First-principles data

## monoclinic TlAgMg23Cd7O32 (Cm)
r²SCANh results
average volume per atom: 13 Å³ per atom

## Ti5Ru2O2 (I4/mmm)
DFT (r2SCAN) results
maximum local magnetic moment: 0.58 μ_B
saturation magnetic polarisation Js: 0.00 T
absolute DOS spin polarization at EF: 0.00 %
energy gain of the FM state over the most stable alternative spin configuration: -20.1 meV per magnetic atom

## hexagonal Sc2TaC2Br (P63/mmc)
DFT (r2SCAN) results
average surface energy γ_avg of the Wulff particle: 0.82 J m⁻²
dominant facet family's share of the equilibrium crystal shape (ECS) area: 63 %
flatness of the Wulff polyhedron: 3.57
degree of elongation of the equilibrium particle shape: 1
sphericity of the equilibrium crystal shape: 0.71
5 nm particle formation energy: -0.941 eV/atom

## triclinic Cs8Mo3O12(AsO4) (P1)
r²SCAN+U results
formation energy per atom: -2.1 eV/atom

## (0001)-oriented rhombohedral BaSrAs surface (R-3m), alternative termination
r²SCAN+rVV10 results
E_vac − EF: 2.9 eV

## In8Bi (I4/mmm)
r²SCAN+rVV10 results
calculated density: 7.84 g/cm^3
cohesive energy: 2.61 eV/atom
DOS(EF): 0.43 per eV per atom

## cubic Al (aluminum) (P4132)
DFT (r2SCAN) results
calculated density: 2.72 g/cm^3
decomposition energy (negative if stable): 77 meV/atom
cohesive energy: 3.52 eV/atom
DOS(EF): 0.39 per eV per atom
experiment: Al (Fm-3m): density = 2.6989 g/cm³ (293 K, 99.996% purity), cohesive energy = 3.38 eV per atom (heat of sublimation)

## monoclinic Tb4As2Se3 (Cm)
r²SCAN+rVV10 results
calculated density: 6.93 g/cm^3
decomposition energy (negative if stable): 39 meV/atom

## Cr2MnC2 (Cmcm)
DFT-PBEsol results
remark: the magnetic order is undecided
magnetic moment: 0.1 μ_B/atom

## Ta10Ir2Ga3 (Pnnm)
DFT (r2SCAN) results
formation energy per atom: -0.4 eV/atom

## (10-10)-oriented hexagonal Mg3Zr2S5 surface (P63/mmc)
DFT (r2SCAN) results
specific surface energy: 1.0 J m⁻²

## orthorhombic HgGa2S3Br2 (Amm2)
r²SCAN+rVV10 results
average volume per atom: 25 Å³ per atom

## orthorhombic Mg3Ag8Be (Amm2)
DFT-PBEsol results
bulk elastic modulus: 94 GPa

## monoclinic Y3Ni (C2/m)
DFT (r2SCAN) results
bulk elastic modulus: 49 GPa

## (010)-oriented orthorhombic TiGeO4 surface (Cmmm)
r²SCAN+rVV10 results
E_vac − E_VBM (semilocal DFT): 7.80 eV
electron affinity (semilocal DFT): 6.09 eV

## rhombohedral Ba2Ta15O32 (R-3)
r²SCANh results
average volume per atom: 13 Å³ per atom
experiment: volume = 12.61 Å³/atom (diffraction)